First-principles data

- Nb4W5 intermetallic (P-3m1, #164): GGA-PBEsol density of electronic states g(E) within roughly 0.2 eV on either side of the Fermi level 0.517 states/eV per atom, polycrystalline shear modulus in the Voigt-Reuss-Hill approximation 99.98 GPa, Hill Young's modulus EH 265.4 GPa, second-order elastic constant C11 385.4 GPa, second-order elastic constant C12 193.3 GPa, second-order elastic constant C13 192.5 GPa
- Sr2PtNi3 intermetallic (R-3m, #166): r²SCAN V/N 17 Å³ per atom
- In2F3 (C2/m): MS2 (remark: doubtful: it includes the strain energy of another functional's geometry) ΔEf -1.9 eV per atom
- Mn2In3 (P4/m): MACE-MPA-0 (machine-learned potential) (remark: not the ground state) polycrystalline shear modulus in the Voigt-Reuss-Hill approximation 12.44 GPa, Hill Young's modulus EH 34.75 GPa, second-order elastic constant C11 74.04 GPa, second-order elastic constant C12 46.49 GPa, second-order elastic constant C13 47.41 GPa, second-order elastic constant C33 71.13 GPa
- Ge3Se3Sn2Te2 (R-3m, #166): r²SCAN+rVV10 (remark: doubtful: it includes the strain energy of another functional's geometry) ΔEf -0.2 eV per atom
- V6WPd intermetallic (I4/mmm, #139): SevenNet-0 (machine-learned potential) second-order elastic constant C44 7.88 GPa, Poisson's ratio (Voigt–Reuss–Hill average) 0.459, polycrystalline longitudinal sound velocity 5.011 km s⁻¹, S-wave velocity of the polycrystalline material 1.384 km s⁻¹, θD^el 195.0 K
- Cr5Re2 (I4/mmm): PET-OMat-S (machine-learned potential) bulk modulus B 254 GPa
- CrNi3Al2 intermetallic (Cmmm, #65), parallel spin alignment: GGA-PBEsol V/N 12 Å³ per atom
- wurtz-kesterite Cu2S4SiZn, biaxially strained by -4.5% in the (001) plane: r²SCAN V/N 17 Å³ per atom; vs experiment: unstrained Cu2S4SiZn (Pmn21): volume 18.26 Å³/atom (296 K, diffraction)
- Hf2Pd3Ag intermetallic (P4mm, #99): r²SCAN lattice constant a 3.435 Å, lattice parameter c 8.714 Å, theoretical density 12.66 g cm⁻³, avg. NN distance rNN 2.784 Å
- SmPt2Zn2 (P4/mmm): MACE-MPA-0 (machine-learned potential) second-order elastic constant C44 38.21 GPa, Poisson's ratio (Voigt–Reuss–Hill average) 0.359, polycrystalline longitudinal sound velocity 3.537 km s⁻¹, S-wave velocity of the polycrystalline material 1.658 km s⁻¹, θD^el 208.2 K
- HfTiFe3Sb2 (R3m): r²SCAN ΔEf -0.2 eV per atom
- CoPt2Cu2Al (Fmm2), at 3 GPa: GGA-PBEsol magnetic moment 0.2 μ_B/atom
- B-Ta2O5 (C2/c), -1.5% uniaxial strain along [100]: r²SCAN total energy per atom referenced to zero strain 2.464 meV/atom, axial stress under uniaxial loading (tensile positive) -4.138 GPa
- Pd3S5Se (R3, #146), biaxially strained by -2% in the (0001) plane: r²SCAN+D3(BJ) lattice constant a 6.085 Å, lattice parameter c 15.07 Å, theoretical density 5.759 g cm⁻³, avg. NN distance rNN 2.390 Å, shortest Se–X distance (X in the first shell) 2.480 Å, largest Se–ligand distance in the first coordination shell 2.480 Å
- Ni4Sn3Bi (Cm): r²SCAN V/N 18 Å³ per atom